First-principles data

We ran PET-OMAD-S (machine-learned potential) on Zn2Cd2TeSe2S (P2) and found that its B<sub>0</sub> is 55 GPa. When Ta<sub>2</sub>CoNiSi<sub>2</sub> (R3m, no. 160) is calculated with PBE, the electronic density of states near the Fermi level (within about 0.4 eV) is 0.479 states/eV per atom. We ran PBE+D3(BJ) on a freestanding sheet of In<sub>5</sub>GaSe<sub>4</sub>S<sub>2</sub> (Cm, no. 8) (layer count 1) (remark: doubtful) and found that its conduction band minimum below the vacuum level is 4.39 eV. When orthorhombic platinum monosilicide (Pnma, no. 62) is calculated with PET-OMat-S (machine-learned potential), the atomic volume is 15.3 Å³ per atom. As measured, it has a volume of 14.95 Å³/atom (diffraction).